DFT results

Cu₂GaInS₄ (No. 82) was studied in DFT-PBEsol, where its bulk modulus B equals 81 GPa.
Within DFT (LDA), AgInMgSn (No. 156) is found to have a cell volume per atom of 23.4 Å3/atom.
Within AM05, CuAgZn2 (Fm-3m) (on the lattice of PdAgZn2) is found to have a theoretical bandgap energy of 0.00 eV.
Within SOGGA, KNaZn2As2 (P-3m1) (remark: without LO-TO splitting) is found to have a highest optical phonon frequency at Γ of 252 1/cm.
Within Stillinger-Weber (force field), Cd₃S₂Se (No. 44) is found to have a lowest zone-centre optic mode frequency (negative when imaginary) of 100.8 1/cm.
Ta₅W₂ (No. 166) was studied in EAM (force field), where its elastic tensor component C44 equals 78.58 GPa, its Poisson's ratio from the Hill-averaged bulk and shear moduli equals 0.325, its longitudinal sound velocity v_l (polycrystalline) equals 4.387 km s⁻¹, its S-wave velocity of the polycrystalline material equals 2.236 km s⁻¹ and its elastic Debye temperature θ_D equals 288.4 K.
F₂HNa₃ (No. 164) was studied in SOGGA11, where its cell volume per atom equals 15.6 Å3/atom.
F₆FeTa (No. 225) was studied in HLE17, where its magnetic moment per atom equals 0.37 Bohr magnetons per atom.
BaGa₂H₆ (No. 160) was studied in LDA (VWN), where its theoretical minimum direct band gap equals 2.526 eV.
CsKAgAs (Ama2) was studied in HLE16, where its electron effective mass equals 0.35 m_e.
Within PET-OMAD-S (machine-learned potential), NW₂ (No. 194) (-0.8% biaxial strain in the (0001) plane) is found to have a lowest zone-centre optic mode frequency (negative when imaginary) of 87.86 1/cm.
GaRe₃ (No. 225) was studied in HISS, where its electronic density of states near the Fermi level (within about 0.2 eV) equals 0.631 states/eV per atom, its Hill-averaged shear modulus G_H equals 110.7 GPa, its Hill Young's modulus E_H equals 300.6 GPa, its elastic tensor component C11 equals 445.1 GPa, its elastic tensor component C12 equals 303.5 GPa and its elastic tensor component C44 equals 149.5 GPa.
Within SevenNet-0 (machine-learned potential), AsCdCs (No. 129) is found to have an enthalpy of formation of -0.43 eV per atom.
HfS₂Se₂V (No. 10) was studied in optB86b-vdW, where its electronic density of states near the Fermi level (within about 0.4 eV) equals 0.545 states/eV per atom, its spin polarization P close to the Fermi level equals 70.34 % and its max. atomic spin moment m_s equals 1.129 μ_B.
Ge₂HfTe₂Ti (No. 99) was studied in DFT (LDA), where its cell volume per atom equals 19.4 Å3/atom.
Ti4Cr (I4/m) was studied in DFT-PBEsol, where its cell volume per atom equals 15.4 Å3/atom.
Within rVV10, ClIPb (No. 156) (remark: without LO-TO splitting) is found to have a highest optical phonon frequency at Γ of 149 1/cm.
Within DFT-PBEsol, BaHfO₆PtSr (No. 8) is found to have a mean high-frequency relative permittivity of 5.737 and an orientationally averaged refractive index in the long-wavelength limit of 2.395.
Within DFT-r2SCAN, Ca₄SSe₄Sr₂Te (No. 5) is found to have an average distance between Se and its 6 nearest neighbours of 3.040 Å and an average distance between S and its 6 nearest neighbours of 2.973 Å.
Al₂MgO₆Zr (No. 164) was studied in DFT-PBEsol, where its theoretical minimum direct band gap equals 1.796 eV.
Within SevenNet-0 (machine-learned potential), BCo₂ (No. 140) is found to have a cell volume per atom of 8.7 Å3/atom. When BCo2 (I4/mcm) is measured, the volume is 8.85 Å³/atom (diffraction).
Al₂O₃ (No. 60) was studied in DFT-r2SCAN (remark: without LO-TO splitting), where its highest optical phonon frequency at Γ equals 814 1/cm. Experimentally, Al2O3 (corundum, R-3c) has a highest zone-centre phonon of 751 cm⁻¹ (ceramic, Raman backscattering).
BrInO₄Sb₂ (No. 123) was studied in GW (G0W0 from PBE), where its strong optical absorption onset E_onset at 10 μm⁻¹ equals 3.593 eV, its 589 nm reflectivity equals 18.35 %, its 589 nm refractive index equals 2.499, its optical extinction coefficient at a wavelength of 589 nm equals 0.000, its 193 nm refractive index equals 2.326 and its optical extinction coefficient at a wavelength of 193 nm equals 2.158.
Within DFT-r2SCAN, CaGeP₂ (No. 122) is found to have a density of 3.146 g cm⁻³, a mean distance to the closest neighbouring atom of 2.455 Å, a lattice parameter a of 6.682 Å, a c-axis lattice parameter of 8.260 Å and an average distance from the Ca site to its 4 nearest neighbors of 2.896 Å.